Simulation summary

Formula	Symmetry	Case	Method	Remark	Result	observed
MoVS4	C2/m	-	optB88-vdW	doubtful: it includes the strain energy of another functional's geometry	formation energy -1.11 eV per atom	-
GaAl2N3	I-4m2, No. 119	-	HSE06	-	calculated widest gap near the Fermi level 4.457 eV; calculated gap between filled and empty levels 4.457 eV	GaAl2N3 (alloy, P63mc): band gap = 4.87 eV (film, optical transmittance and reflectance)
Zr4RuPd	P4/mmm, No. 123	V_Pd⁰ center, 24-atom host supercell	PBEsol	-	density of states within about 0.4 eV of the Fermi level 0.877 states/eV per atom	-
Ni4Zn3Ge	I4/mmm	(100) surface, 9.6 Å film	r2SCAN	-	work function 4.73 eV	-
MgLaAgSi2	I-4m2	(100) surface, 6.4 Å film	r2SCAN+SOC	doubtful	density of states within about 0.2 eV of the Fermi level 0.556 states/eV per atom	-
ScPd2Ni	P4/mmm	neutral Pd vacancy, 32-atom cell	PBEsol	-	density of states within about 0.4 eV of the Fermi level 0.888 states/eV per atom; spin polarisation near the Fermi level -6.38 %; net spin moment of the cell 0.732 μB; largest spin moment on one atom 0.102 μB	-
Ag5InSn	P4/mmm, No. 123	Sb_Sn center, site fraction 1/4	HSE06	doubtful	substitution energy -0.16 eV	-
Hf2ZrTiS8	P3m1, No. 156	V_S⁰ center (site 8 of 8), 36-atom host supercell	r2SCAN+D3(BJ)	doubtful: the moment doesn't fit the electron count, so bands are partly filled on this k-mesh	calculated widest gap near the Fermi level 0.287 eV; calculated gap between filled and empty levels 0.000 eV	-
Pb3SeSTe	C2/c, No. 15	-	rMS-RPBEl	doubtful: it includes the strain energy of another functional's geometry	formation energy -0.39 eV per atom	-
Ni2ZnSn4	C2/m, No. 12	-	r2SCAN	-	volume 19.4 Å³ per atom	-
CaYPS	R3m, No. 160	-	LDA	-	volume 21.8 Å³ per atom	-
Zr2NbSi2	P4/mbm	(101) surface, 11.4 Å film	HSE06	doubtful: it includes the strain energy of another functional's geometry	surface energy 2.60 J/m²	-
AgGaTe2	I-42d	Be substituting for Ag, 1 in 8	r2SCAN	doubtful: the k-mesh, or the interpolation on it, may be too coarse	lattice constant a 6.354 Å; lattice constant c 12.03 Å	-
stannite-type copper zinc germanium sulfide	-	Co_Ge center, site fraction 1/4	r2SCAN	-	lattice constant a 5.269 Å; lattice constant c 10.60 Å; mean distance from the doped site to its 4 nearest neighbours 2.221 Å; change in volume per atom -0.676 %	-
Y2InAlN4	Pm, No. 6	-	SCAN+rVV10	-	calculated widest gap near the Fermi level 1.251 eV; calculated gap between filled and empty levels 1.251 eV	-
PbCd3SeS3	Cm, No. 8	-	PBEsol	-	bulk modulus 39 GPa	-
LaCoPoO6(11-20) surface	P312, No. 149	t_film = 5.2 Å	PBEsol+SOC	-	electron affinity 5.56 eV	-
Mn2HfSnO6	R3	In substituting for Mn (6-fold site), 1 in 8	r2SCAN	-	substitution energy 2.55 eV	-
HfZrSn(100) surface	P4/nmm, No. 129	t_film = 8.2 Å	N12	-	density of states within about 0.2 eV of the Fermi level 1.207 states/eV per atom	-
Y6Pt13Ga4	Im-3m, No. 229	Ir_Pt center (6-fold site), site fraction 1/26	HSE06	-	density of states within about 0.4 eV of the Fermi level 0.252 states/eV per atom	-
ordered Sn0.0625Ge0.875Si0.0625	P3m1, No. 156	Si_Sn⁰ center, 64-atom host supercell	HISS	-	calculated widest gap near the Fermi level 0.602 eV; calculated gap between filled and empty levels 0.602 eV	-
Co4Ni3Pt2Cu	Cm, No. 8	-	EAM (force field)	-	transverse speed of sound in a polycrystal 2.245 km/s; elastic Debye temperature 333.0 K	-
TiCoSn	P63/mmc, No. 194	-	MACE-MPA-0 (machine-learned potential)	-	formation energy -0.31 eV per atom	-
Ta2W3(11-20) surface	R-3m, No. 166	t_film = 9.0 Å	HSE06	-	density of states within about 0.2 eV of the Fermi level 0.512 states/eV per atom	-